First-principles data

Ir2AlSi in Fm-3m by rev-vdW-DF2 => computed E_g 0.0 eV
FIrS in P3m1, 6 GPa by HSE06+D3 => computed E_g 2.1 eV
C6MoNb2TaTi2 in C2, biaxial ε_∥ = -1.5%, (001) plane by HSE06 hybrid DFT => computed E_g 0.0 eV
LuPt2Si2 in I4/mmm, in the LuCr2Si2 lattice by HSEsol => computed E_g 0.0 eV
GaRuTi in Imma, in the ScRuGa lattice by HSE06 hybrid DFT => computed E_g 0.0 eV
In6N3PAs2 in P31m, at 6 GPa by r2SCAN+D3(BJ)-ATM => computed E_g 0.0 eV
Bi3S3SbTe3 in Pm by ωB97X => computed E_g 4.7 eV
AsAuCa in P63mc by PBEsol+D3(BJ) => computed E_g 0.0 eV
barium zirconate in I4/mcm by rVV10 => computed E_g 3.2 eV [experiment: BaZrO3 (Pm-3m): band gap = 5.1 eV (powder, UV-vis diffuse reflectance)]
In3P2 in P-3m1 by PBEsol+D3 => computed E_g 0.0 eV
AlInMgO4 in R3m, +2% axial strain in the [0001] direction by r2SCAN50 => computed E_g 7.6 eV
PbS2Se3Sn4 in Imm2, 3 GPa by OFR2 => computed E_g 0.0 eV
zirconium monogermanide in P63/mmc by TM => computed E_g 0.0 eV [experiment: ZrGe (Pnma): band gap = 0 eV (metallic, no gap)]
Mg2Cu3P in R-3m by HISS => computed E_g 0.0 eV
Al3C in R-3m by HSE06 hybrid DFT => computed E_g 0.0 eV
CdO6Pt3 in Cmmm by HSE06 hybrid DFT => computed E_g 1.2 eV
HfMoPtTi in P4mm by rSCAN => computed E_g 0.0 eV
Cs2PdSe2 in Immm by MS1 => computed E_g 1.4 eV
Cd2MgSSeTe in Cm, biaxial ε_∥ = +3%, (001) plane by HSE06 hybrid DFT => computed E_g 1.9 eV
germanium by SCAN (remark: doubtful: the gap is so narrow that the bands may be crossed or inverted) => computed E_g 0.1 eV
AuCl6InZr in P3m1 by DFT (PBEsol) => computed E_g 1.7 eV
chalcopyrite AsGa2P by DFT (PBEsol) => computed E_g 1.1 eV [experiment: AsGa2P (alloy, F-43m): band gap = 2.0 eV (300 K)]
tetragonal Ge3Ru2, biaxial ε_∥ = +3%, (001) plane by N12-SX => computed E_g 0.7 eV [experiment: unstrained Ge3Ru2 (tetragonal high-temperature phase, P-4c2): band gap = 0.34 eV (high-temperature phase, gap derived from resistivity, resistivity vs temperature)]
Al3InP2Sb2 in R3m, biaxial ε_∥ = +0.5%, (0001) plane by HSE06 hybrid DFT => computed E_g 1.2 eV
Ni3Sn in P63/mmc, +2.4% axial strain in the [1-100] direction by HSE06 hybrid DFT => computed E_g 0.0 eV [experiment: unstrained Ni3Sn (P63/mmc): band gap = 0 eV (a metal, no gap)]
Al5As3InP3 in P3m1, biaxial ε_∥ = -3%, (0001) plane by DD-r2SCANH => computed E_g 1.1 eV
Br6GeTlY in P312 by r2SCAN meta-GGA => computed E_g 3.5 eV
InNi3 in Pm-3m, +2% axial strain in the [110] direction by r2SCAN meta-GGA => computed E_g 0.0 eV [experiment: unstrained InNi3 (P63/mmc): band gap = 0 eV (a metal, no gap)]
β-zinc molybdate, +3% [001] uniaxial strain, lateral dimensions fixed by LC-ωPBE => computed E_g 9.2 eV [experiment: unstrained ZnMoO4 (wolframite, P2/c): band gap = 3.22 eV]
AlCLaTi2 in P4/mmm by WC => computed E_g 0.0 eV
scandium oxysulfide in P-3m1, -4.5% axial strain in the [0001] direction by GW (G₀W₀@PBEsol) => computed E_g 4.2 eV
AgBaScSe3 in Cmcm by HSE06 hybrid DFT => computed E_g 1.7 eV